Simulation summary

With r²SCAN+SOC, we obtain for Ag4LiI5 (space group #166) a calculated Eg (direct) of 1.502 eV.
Calculations on Ba4AsBiO (space group #107) (on the lattice of Ba4SbBiO) with HSE06 yield a calculated Eg (direct) of 1.223 eV.
Calculations on half-Heusler ScPdSb (space group #216) (+1.5% biaxial strain in the (001) plane, other dimensions held) with HSE06 yield a calculated Eg (direct) of 1.349 eV.
Calculations on AuRhO2 (space group #194) with TASK yield a calculated Eg (direct) of 1.445 eV.
With DD-RSH-CAM+SOC, we obtain for Ba2Cu2Cd2S5 (space group #12) (-2% uniaxial strain along [001]) a calculated Eg (direct) of 2.687 eV. In the lab, unstrained Ba2Cu2Cd2S5 (C2/m) shows a band gap of 2.21 eV (UV-vis diffuse reflectance).
With TPSSh, we obtain for AgPF4 (space group #123) a calculated Eg (direct) of 2.429 eV.
With BLYP+D3(BJ), we obtain for tetradymite-type Bi2Se2Te (at 1.5 GPa) a calculated Eg (direct) of 0.522 eV. Experimentally, Bi2Se2Te (alloy, R-3m) at ambient pressure has a band gap of 0.25 eV (ARPES at 10-80 K).
With DD-RSH-CAM, we obtain for Ag2CaPbCl6 (space group #146) a calculated Eg (direct) of 6.215 eV.
Calculations on ZrO2 (space group #29) (+1.2% shear strain between [001] and [010]) with TASK yield a calculated Eg (direct) of 5.163 eV. As measured, unstrained ZrO2 (monoclinic, P21/c) has a smallest direct gap of 5.3 eV (electron energy loss spectroscopy).
Calculations on wurtzite-stannite Cu2CdSiS4 (-0.75% uniaxial strain along [010]) with r²SCAN yield a calculated Eg (direct) of 1.428 eV. In experiments on unstrained Cu2CdSiS4 (orthorhombic, Pmn21), the band gap is 2.45 eV.
Calculations on RbYS2 (space group #164) with LDA yield a calculated Eg (direct) of 2.466 eV.
Calculations on wurtzite BeTe (+2.4% biaxial strain in the (0001) plane) with HSE06 yield a calculated Eg (direct) of 3.215 eV. In the lab, unstrained BeTe (F-43m) shows a smallest direct gap of 4.2 eV.